Simulation summary

rev-vdW-DF2 predicts that Mo3ReS8 [Imm2] (biaxial ε∥ = +2%, (010) plane) has an average volume per atom of 18.3 Å3/atom.

In experiments on unstrained ReO3 (Pm-3m), the volume is 13.02 Å³/atom (diffraction). DFT-PBE predicts that cubic ReO3 [Pm-3m] (+2% uniaxial strain along [001]) has an average volume per atom of 13.8 Å3/atom.

When unstrained InSb (F-43m) is measured, the volume is 33.98 Å³/atom (diffraction). PET-OMat-S (machine-learned potential) predicts that zinc-blende InSb [F-43m] (-1% uniaxial strain along [001]) has an average volume per atom of 36.4 Å3/atom.

DFT-PBE predicts that Pt4GeSi3 [Pm] (uniaxially strained by -1% along [010]) has an average volume per atom of 15.7 Å3/atom.

DFT-PBE predicts that Na4AuTl3 [P-4m2] has an average volume per atom of 26.0 Å3/atom.

PBEsol+D3 gives MgZnO2 [P3m1] (biaxial ε∥ = -1.5%, (11-20) plane) an average volume per atom of 11.6 Å3/atom.

DFT-PBE predicts that MgZn3O4 [Pc] has an average volume per atom of 12.3 Å3/atom.

DFT (LDA) gives Si2C3 [R3m] an average volume per atom of 9.1 Å3/atom.

DFT (r2SCAN) gives Sn3SSe2 [Immm] an average volume per atom of 26.4 Å3/atom.

DFT-PBEsol predicts that NaLiS2 [P63/mmc] has an average volume per atom of 18.7 Å3/atom.

Experimentally, Sn (Fd-3m) at ambient pressure has a volume of 34.19 Å³/atom (diffraction). GFN1-xTB (tight binding) gives alpha-Sn (at 6 gigapascals) an average volume per atom of 31.6 Å3/atom.

Experimentally, LuTaO4 (P2/c) at ambient pressure has a volume of 11.92 Å³/atom (diffraction). WC predicts that LuTaO4 [P-4m2] (at 20 GPa) has an average volume per atom of 10.2 Å3/atom.

DFT-PBE gives B2 ZnEr an average volume per atom of 23.0 Å3/atom.

SCAN gives B2 TiAl [Pm-3m] an average volume per atom of 15.9 Å3/atom.

GFN1-xTB (tight binding) predicts that Sn3Ge2 [P4/mbm] (uniaxially strained by +1% along [110]) has an average volume per atom of 18.6 Å3/atom.

Tersoff (force field) predicts that Ge2Si [I-4m2] (-1% biaxial strain in the (110) plane) has an average volume per atom of 21.4 Å3/atom.